DFT results

AM05 gives face-centered cubic ruthenium a single-crystal elastic constant C44 of 283.1 GPa, a Hill-averaged Poisson ratio of 0.246, a longitudinal wave speed cL in a polycrystal of 7.069 km/s, a S-wave velocity of the polycrystalline material of 4.105 km/s and a θD^el of 572.5 K. In experiments on Ru (P63/mmc), the transverse speed of sound is 3.93 km/s (single crystal, 295 K) and the Debye temperature is 555 K (compiled low-temperature limit). In experiments on Ru (hcp, P63/mmc), the Poisson's ratio is 0.25 and the longitudinal speed of sound is 6530 m/s (293 K). PET-OMAD-S (machine-learned potential) predicts that Y2Pt3PdGa2 (P3m1, trigonal) has a single-crystal elastic constant C44 of 42.95 GPa, a Hill-averaged Poisson ratio of 0.345, a longitudinal wave speed cL in a polycrystal of 4.027 km/s, a S-wave velocity of the polycrystalline material of 1.960 km/s and a θD^el of 249.0 K. PET-OMat-S (machine-learned potential) gives La2Rh4GaAl3 (P-4m2, tetragonal) a single-crystal elastic constant C44 of 21.34 GPa, a Hill-averaged Poisson ratio of 0.389, a longitudinal wave speed cL in a polycrystal of 4.443 km/s, a S-wave velocity of the polycrystalline material of 1.895 km/s and a θD^el of 238.5 K. MACE-MPA-0+D3(BJ) (machine-learned potential) predicts that La2Sn2O5Se2 (I4/mmm) has a single-crystal elastic constant C44 of 29.43 GPa, a Hill-averaged Poisson ratio of 0.285, a longitudinal wave speed cL in a polycrystal of 4.727 km/s, a S-wave velocity of the polycrystalline material of 2.591 km/s and a θD^el of 324.0 K.